When Al4P3As (010) (#8) (thickness t = 9.8 Å) is calculated with r2SCAN, the EA is 4.54 eV. We ran PBEsol on the (11-20) surface of BaCd2P2 (P-3m1) (4.5 Å film) and found that its EA is 2.93 eV. We ran PBE+D3(BJ) on a 2D sheet of GaScO3 (#156) (1 ML) (remark: doubtful) and found that its EA is 4.59 eV. When zinc blende AlSb (110) (thickness t = 10.9 Å) is calculated with PBEsol+D3, the EA is 4.45 eV. Measurements on it find an electron affinity of 3.6 eV ((110) face, photoelectric threshold minus the band gap). We ran HSE06@PBE on a 2D sheet of SnPtS4 (#10) (1 ML) and found that its EA is 4.62 eV. When a 2D sheet of Hf2Zr2Se4Te3S is calculated with PBE (remark: doubtful), the EA is 5.05 eV. When a 2D sheet of Sn3ZnO4 (#25) (3-layer stack) is calculated with HSE06@PBE (remark: doubtful), the EA is 2.82 eV. We ran PBEsol on the (010) surface of In2GaP3 (Imm2) (12.1 Å film) and found that its EA is 3.95 eV.